{"formula": "SnSiGe2", "sg": "Pmm2", "xc": "r2SCAN", "lattice parameter a [Å]": 4.125, "cell length b [Å]": 4.137, "lattice parameter c [Å]": 17.54}
{"formula": "tetragonal Fe₂KAs₂", "sg": "I4/mmm, #139", "case": "manganese replacing iron, 1/10 substitution", "xc": "PBEsol", "lattice parameter a [Å]": 3.705, "lattice parameter c [Å]": 13.84, "⟨d⟩ from the doped site to its 4 NNs [Å]": 2.368, "atomic volume change ΔΩ/Ω0 [%]": 0.643}
{"formula": "trigonal Ga₂AlIn₃P₆", "sg": "P31m, #157", "xc": "r2SCAN", "lattice parameter a [Å]": 6.936, "lattice parameter c [Å]": 6.622}
{"formula": "tetragonal Hf₂PbBaO₆", "sg": "P4/mmm, #123", "xc": "r2SCAN", "lattice parameter a [Å]": 5.875, "lattice parameter c [Å]": 4.156, "density [g/cm³]": 9.233, "average nearest-neighbor distance [Å]": 2.249, "average distance from Hf to its 6 nearest neighbors [Å]": 2.077}
{"formula": "rhombohedral Al₃Cu₂", "sg": "R-3m, #166", "xc": "PBE", "lattice parameter a [Å]": 2.834, "lattice parameter c [Å]": 31.01, "density [g/cm³]": 4.804, "average nearest-neighbor distance [Å]": 2.587, "shortest interatomic distance d_min [Å]": 2.583}
{"formula": "La2Co2O3Se2", "sg": "I4/mmm", "experiment": "a = 4.052, c = 18.344 Å (10 K, diffraction)", "xc": "PBEsol", "remark": "not the ground state", "lattice parameter a [Å]": 3.989, "lattice parameter c [Å]": 18.13, "density [g/cm³]": 6.927, "average nearest-neighbor distance [Å]": 2.290, "shortest interatomic distance d_min [Å]": 1.994}
{"formula": "rhombohedral Ge₄Si", "sg": "R-3m, #166", "xc": "r2SCAN", "lattice parameter a [Å]": 3.973, "lattice parameter c [Å]": 48.70}
{"formula": "monoclinic SnGeSb₄Se₈", "sg": "C2/m, #12", "xc": "rVV10", "lattice parameter a [Å]": 26.09, "cell length b [Å]": 4.142, "lattice parameter c [Å]": 7.196, "density [g/cm³]": 5.621, "average nearest-neighbor distance [Å]": 2.866, "conventional unit-cell parameter β [°]": 95.36}